crystal & space group & case & observed & functional & remark & result \\
\hline
WTi3C4 & R-3m & (11-20) surface, 7.6 Å film & - & PBEsol & - & DOS within ~0.2 eV of E$_F$ 0.368 states/eV per atom \\
TiNbP$_2$ (100) surface & #44 & 6.6 Å film & - & rev-vdW-DF2 & - & electron work function 4.78 eV \\
rutile-type silica (110) surface & - & 11.9 Å film & bulk SiO2 (P42/mnm): optical gap = 8.75 eV (single crystal, 290 K, optical absorption threshold) & HSE06@PBE & - & calculated direct band gap 6.075 eV \\
HfTiZr$_2$O$_8$ & #42 & H$_{O}$ defect (4-fold site), 1 in 16 & - & r²SCAN & - & calculated max. energy gap near E$_F$ 3.195 eV; calculated ε(lowest unoccupied) − ε(highest occupied) 0.538 eV \\
GeSb2Se2Te2 & R3m & sheet, 1 layer & - & rev-vdW-DF2 & - & m$_e$* 0.13 m_e \\
CuAl5O8 & Pmna & - & - & PBEsol & - & mass density 4.185 g/cc; average nearest-neighbor distance 1.844 Å; a-axis lattice constant 5.700 Å; lattice parameter b 5.677 Å; lattice constant c 8.006 Å; average distance from Cu to its 6 nearest neighbors 2.143 Å \\
niobium pentoxide (Nb$_2$O$_5$) & #59 & - & Nb2O5 (C2/c): volume = 11.91 Å³/atom (diffraction) & r²SCAN & - & mean atomic volume 14.0 Å³ per atom \\
Ca$_6$Pb$_2$NSe & #225 & - & - & PBEsol & - & a-axis lattice constant 10.27 Å \\
Be$_4$Se$_3$S & #215 & - & - & HSE06 & - & calculated energy gap 3.49 eV \\
Li$_7$Au$_2$N$_3$ & #166 & - & - & PBE & - & E$_{form}$ -0.34 eV atom⁻¹ \\
cubic K2PtBr6 & Fm-3m & (111) surface, 6.1 Å film & - & r²SCAN & - & average nearest-neighbor distance 2.688 Å; film thickness (nucleus to nucleus) 2.890 Å; shortest interatomic distance 2.489 Å \\
monoclinic KO$_3$Cl & #11 & Te$_{Cl}$ defect, 1 in 8 & - & PBE & - & total spin magnetic moment of the cell 1 μ_B; maximum atom-resolved spin moment 0.264 μ_B \\
MoTe2 & - & sheet & - & HSE06 & - & conduction band minimum below the vacuum level 3.49 eV \\
AlVSe$_4$ & #10 & isolated sheet, 2 layers & - & optB86b-vdW & - & magnetic moment 0.02 Bohr magnetons per atom \\
SnMoSeS$_3$ & #6 & - & - & revPBE & doubtful: it includes the strain energy of another functional's geometry & mixing enthalpy with respect to P21/m SnMoSe$_4$ and P21/m SnMoS$_4$ -4.764 meV atom⁻¹ \\
AgP$_2$SbSe$_6$ & #5 & isolated sheet, 2 layers & - & PBE & - & hole effective mass m$_h$* harmonically averaged over directions 0.958 m_e \\
MnSe2 & Pa-3 & (001) surface, 5.8 Å film & - & PET-OMat-S (machine-learned potential) & not the ground state & surface energy per unit area 0.42 J m⁻² \\
NbMoB4 & Pmmm & neutral Nb-on-Mo antisite, 24-atom cell, from the pure elements & - & PBEsol & - & formation energy E$_f$ -1.30 eV \\
beta-MoSi2 & P6222 & (0001) surface, 8.8 Å film & - & PW91 & doubtful: it includes the strain energy of another functional's geometry & surface energy per unit area 1.97 J m⁻² \\
VNiP & #216 & - & - & PBEsol & - & a-axis lattice constant 5.380 Å; mass density 5.999 g/cc; average nearest-neighbor distance 2.329 Å; shortest interatomic distance 2.329 Å \\
aluminum trichloride (AlCl3) & C2/m, monoclinic & sheet, 1 layer & - & r²SCAN+rVV10 & - & calculated direct band gap 6.237 eV \\
magnesium tin nitride (MgSnN$_2$) & #160 & (11$\bar{2}$0) face, 5.1 Å film & - & LDA & - & conduction band minimum below the vacuum level 5.05 eV \\
magnesium phosphide (Mg$_3$P$_2$) & #164 & (11$\bar{2}$0) face, 8.3 Å film & - & PBEsol & - & valence band maximum below the vacuum level 4.38 eV \\
α-cadmium sulfate & - & - & volume = 12.12 Å³/atom (diffraction) & SevenNet-0 (machine-learned potential) & - & mean atomic volume 13.1 Å³ per atom \\